Simulation summary

monoclinic cerium phosphate
functional: rVV10
net magnetic moment μ: 0.17 μB per atom

L21 GaMnNi2
functional: LDA
net magnetic moment μ: 0.95 μB per atom
measured: saturation moment per atom 1.04 μB

Sc5Pb3 intermetallic (P63/mcm)
functional: HSE06
net magnetic moment μ: 0.05 μB per atom

CdI2-type titanium dichloride
functional: RPBE
remark: in its own antiferromagnetic order
net magnetic moment μ: 0.00 μB per atom

cubic elpasolite MnKCs2F6
functional: revPBE+D3
net magnetic moment μ: 0.40 μB per atom

iron pyroborate (P-1)
functional: MS2
remark: in its own antiferromagnetic order
net magnetic moment μ: 0.00 μB per atom

lacunar spinel V4GaS8 (F-43m)
functional: PBE
net magnetic moment μ: 0.38 μB per atom
measured: saturation moment per atom 0.062 μB

spinel mercury chromium selenide
functional: rev-vdW-DF2
net magnetic moment μ: 0.86 μB per atom
measured: net moment 0.857 μB/atom (give or take 0.1, at 2 K, by magnetometry, on a single crystal)

cubic Laves phase Fe2Gd
functional: rev-vdW-DF2
net magnetic moment μ: 1.30 μB per atom
measured: saturation moment per atom 1.12 μB (C15)

AuCu3-type Pt3Tm
functional: PBEsol
remark: 4f moments left out
net magnetic moment μ: 0.00 μB per atom

wolframite-type manganese molybdate (P2/c)
functional: r²SCANh
remark: in its own antiferromagnetic order
net magnetic moment μ: 0.00 μB per atom

hexagonal diiron phosphide
functional: r²SCAN+rVV10
net magnetic moment μ: 1.04 μB per atom
measured: saturation moment per atom 0.9567 μB (hexagonal Fe2P type, magnetisation)